DFT results

Calculations on RuRh (space group #5) ((010) in-plane biaxial strain of +1%, no out-of-plane cell relaxation) with r²SCAN yield a theoretical E_gap of 0.00 eV.

With HSE06@PBE, we obtain for Cs2Sn2Br3I3 (space group #47) a theoretical E_gap of 0.92 eV. When Cs2Sn2Br3I3 (alloy, Pm-3m) is measured, the band gap is 1.56 eV (diffuse reflectance).

Calculations on BaMg2Bi2 (space group #164) (-1.2% [0001] uniaxial strain) with DFT-LDA yield a cell volume per atom of 32.3 Å^3/atom. Measurements on unstrained BaMg2Bi2 (P-3m1) find a volume of 33.63 Å³/atom (diffraction).

Calculations on NiCu2Al (space group #216) (at p = 1.5 GPa) with WC (remark: without LO-TO splitting) yield a highest Γ-point phonon frequency of 333 cm-1.

With GGA-PBEsol, we obtain for TiNiSi4 (space group #166) (-1.5% [1-100] uniaxial strain) a lattice parameter c of 22.69 angstrom, a ρ of 4.217 g/cm^3, a mean nearest-neighbor separation of 2.350 angstrom, a shortest Ni–neighbor distance in the first coordination shell of 2.287 angstrom, a maximum first-shell Ni–neighbour separation r_max of 2.341 angstrom and a mean lateral strain ε_lat of 0.464 %.

With PET-OMat-S+D3(BJ) (machine-learned potential), we obtain for CdI2-type MgBr2 (+1% isotropic strain within the (0001) plane) an energy relative to the unstrained structure of 1.313 meV per atom and a direction-averaged in-plane stress σip (positive for tension) of 0.767 GPa.

With GGA-PBEsol, we obtain for NbWNiSi6 (space group #107) a DOS within ~0.2 eV of EF of 0.227 states/eV per atom.

With DFT-LDA, we obtain for ZnGeAs2 (space group R3m) a heat of formation of -0.07 eV atom⁻¹. In experiments on ZnGeAs2 (I-42d), the formation enthalpy is -73.2 kJ/mol.